Computed values

Q: What does DFT-PBEsol give for PtSeTe (P2<sub>1</sub>/m)?
A: The E<sub>form</sub> is -0.40 eV/atom.

Task: estimate the WC result for a phosphorus-for-oxygen substitution (P<sub>O</sub>) (site 6 of 8) in Al<sub>2</sub>TaNbO<sub>8</sub> (Cm) (12.5% P).
Answer: total spin moment per cell 1 μ_B and largest local spin magnetic moment μ<sub>spin</sub> 0.277 μ_B

Q: What does MS1 give for Te substituting for Bi (site 1 of 2) in CaBiO3 (R3) (1 in 6) (remark: doubtful)?
A: The total spin moment per cell is 0.125 μ_B and the largest local spin magnetic moment μ<sub>spin</sub> is 0.021 μ_B.

Q: What does EAM (force field) give for the Fe<sub>2</sub>CoNi<sub>3</sub> (10-10) surface (P-3m1) (8.5 Å film)?
A: The surface energy σ is 1.92 J/m².

Task: estimate the HSEsol result for a silicon-for-indium substitution (Si<sub>In</sub>) in V<sub>4</sub>InAlC<sub>2</sub> (P-6m2) (1 in 4).
Answer: density of states within about 0.4 eV of the Fermi energy 0.400 states/eV per atom

Q: What does r2SCAN+SOC give for the (11-20) surface of AgCuAl3 (P-3m1) (8.4 Å film) (remark: doubtful: it includes the strain energy of another functional's geometry)?
A: The surface energy σ is 0.90 J/m².

Q: What does DFT-r2SCAN give for the TiCoGe<sub>2</sub> (100) surface (P4/nmm) (9.2 Å film)?
A: The surface energy σ is 1.82 J/m².

Q: What does DFT-HSE06 give for a palladium-for-nickel substitution (Pd<sub>Ni</sub>) in Ca<sub>3</sub>NiGa<sub>3</sub> (P-1) (1 in 4)?
A: The density of states within about 0.4 eV of the Fermi energy is 0.478 states/eV per atom.

Task: estimate the DFT-HSE06 result for the PdAl (110) surface (P2<sub>1</sub>3) (13.7 Å film).
Answer: calculated energy gap 0.00 eV

Q: What does MACE-MPA-0 (machine-learned potential) give for ZrSn<sub>3</sub>S<sub>5</sub>BrTe<sub>2</sub> (Cm) (close pair)?
A: The defect pairing energy (negative when pairing is favourable) is 0.079 eV.

Task: estimate the DD-RSH-CAM result for a neutral aluminum monovacancy (V<sub>Al</sub>) (site 4 of 6) in ordered AlAs<sub>0.375</sub>Sb<sub>0.625</sub> (Pm) (64-atom cell).
Answer: calculated largest eigenvalue gap in the neighborhood of the Fermi level 0.752 eV, total spin moment per cell 1 μ_B and largest local spin magnetic moment μ<sub>spin</sub> 0.211 μ_B

Task: estimate the r2SCAN+SOC result for CaHf<sub>4</sub>S<sub>8</sub> (R-3m).
Answer: density of states within about 0.4 eV of the Fermi energy 0.319 states/eV per atom

Task: estimate the DFT-r2SCAN result for a neutral N interstitial in La4Si3 (I-43d) (28-atom cell).
Answer: maximum host-atom displacement Δr<sub>max</sub> 0.532 angstrom

Task: estimate the PET-MAD-S 1.6 (machine-learned potential) result for the Cd<sub>2</sub>Hg<sub>3</sub>S<sub>3</sub>Se<sub>2</sub> (010) surface (Imm2) (4.2 Å film).
Answer: surface energy σ 0.25 J/m²

Q: What does DFT-HSE06 give for a neutral chlorine monovacancy (V<sub>Cl</sub>) in LuH<sub>2</sub>O<sub>2</sub>Cl (P2<sub>1</sub>/m) (24-atom cell, from the pure elements)?
A: The formation energy is 4.43 eV.

Task: estimate the DFT-PBEsol result for AuAlS<sub>2</sub> (C2/c).
Answer: bulk modulus B 84 GPa

Task: estimate the DFT-HSE06 result for a lead-for-tin substitution (Pb<sub>Sn</sub>) in Sr<sub>2</sub>Pt<sub>4</sub>Ga<sub>3</sub>Sn (P-4m2) (1 in 4).
Answer: density of states within about 0.4 eV of the Fermi energy 0.395 states/eV per atom

Task: estimate the MACE-MPA-0+D3(BJ) (machine-learned potential) result for neutral chlorine on the lead site (Cl<sub>Pb</sub>) in La<sub>2</sub>PbCl<sub>2</sub> (P-3m1) (30-atom cell, from the pure elements).
Answer: formation energy -1.96 eV

Q: What does DFT-r2SCAN give for La<sub>5</sub>AgPb<sub>3</sub> (P6<sub>3</sub>/mcm)?
A: The ρ is 8.050 g/cm³, the mean NN distance is 3.303 angstrom, the lattice parameter along the a axis is 9.846 angstrom, the lattice parameter c is 6.998 angstrom and the average distance from Ag to its 8 nearest neighbors is 3.267 angstrom.
Experimentally, La5AgPb3 (P63/mcm) has a = 9.774, c = 6.89 Å (powder X-ray diffraction).

Task: estimate the DFT-HSE06 result for the (11-20) surface of Ga3BN3P (P3m1) (4.8 Å film).
Answer: conduction band minimum below the vacuum level 3.84 eV

Q: What does PET-OMAD-S (machine-learned potential) give for the In<sub>2</sub>Ga<sub>3</sub>AsSb<sub>4</sub> (100) surface (Imm2) (8.7 Å film)?
A: The surface energy σ is 0.45 J/m².

Task: estimate the Stillinger-Weber (force field) result for CdHg4Se4Te (I-4m2).
Answer: c<sub>44</sub> 23.20 GPa, ν<sub>H</sub> 0.328, aggregate compressional wave velocity V<sub>P</sub> 3.104 km s⁻¹, polycrystalline transverse sound velocity 1.571 km s⁻¹ and Debye temperature Θ<sub>D</sub> from the average sound velocity 170.5 K

Q: What does DFT-r2SCAN give for Ag<sub>5</sub>Au<sub>2</sub> (C2/m)?
A: The density of states within about 0.4 eV of the Fermi energy is 0.250 states/eV per atom.

Task: estimate the PBEsol+DMFT result for the (100) surface of Sr2NiO3Cl (P4/nmm) (3.8 Å film).
Answer: largest long-lived d-shell local moment in the paramagnetic state 1.052 μ_B, maximum instantaneous local moment of a d shell 1.494 μ_B and quasiparticle mass renormalisation 2.984